Calculated properties

Pb₂Ti₄O₉F₂ [C2/m], +1.12% shear strain between [010] and [100] by DFT (PBEsol) => calculated lowest direct band-gap energy E_dir 2.644 eV
AlOCl [Pmmn], +2% uniaxial strain along [100] by PBE+D3(BJ) (remark: without LO-TO splitting) => top zone-centre optical mode 803 cm-1
WRuN2 [P3m1] by SCAN => density of states N(E) averaged over approximately EF ± 0.2 eV 0.554 states/eV per atom
CsSn₂Br₅ [I4/mcm] by DFT (PBE) => ρ_calc 4.277 g/cm^3, average nearest-neighbor distance 2.942 Å, lattice parameter a 8.608 Å, c 16.14 Å, mean Sn-site bond distance (CN = 8) 3.264 Å; vs lab value: a = 8.504, c = 15.299 Å (powder, 295 K, synchrotron XRD)
AlBN₂ [Pmm2] by HSE06@PBE => calculated lowest direct band-gap energy E_dir 4.178 eV
BiSb₇ [R3m] by r2SCAN+D3(BJ) => VRH shear modulus G 25.43 GPa, isotropic Young's modulus in the Voigt–Reuss–Hill (VRH) scheme 62.65 GPa, elastic constant C11 97.10 GPa, elastic constant C12 25.61 GPa, elastic constant C13 24.08 GPa, elastic constant C33 40.39 GPa
InAlP₂ [P3m1], +1% biaxial strain in the (0001) plane by HSE06@PBE => calculated lowest direct band-gap energy E_dir 1.947 eV; vs lab value: In0.5Al0.5P (zincblende random alloy, F-43m): smallest direct gap 2.6 eV (film, low-temperature optical absorption)
ZrSi5N8 [Pm] by SevenNet-l3i5 (machine-learned potential) (remark: without LO-TO splitting) => top zone-centre optical mode 1049 cm-1
NbMo [Pm-3m] by rSCAN => density of states N(E) averaged over approximately EF ± 0.2 eV 0.562 states/eV per atom, mean carrier speed at the Fermi energy 8.691 10⁵ m/s
NaBaZrNbO6 [F-43m] by LDA (VWN) => calculated lowest direct band-gap energy E_dir 2.348 eV
Hf₃N₂ [R3m], -0.75% biaxial strain in the (0001) plane by MACE-MPA-0 (machine-learned potential) => strain energy per atom 2.107 meV/atom, half-trace of the in-plane stress tensor (compression negative) -3.285 GPa
Hf₂ZrCN [R3m] by TPSS => density of states N(E) averaged over approximately EF ± 0.2 eV 0.722 states/eV per atom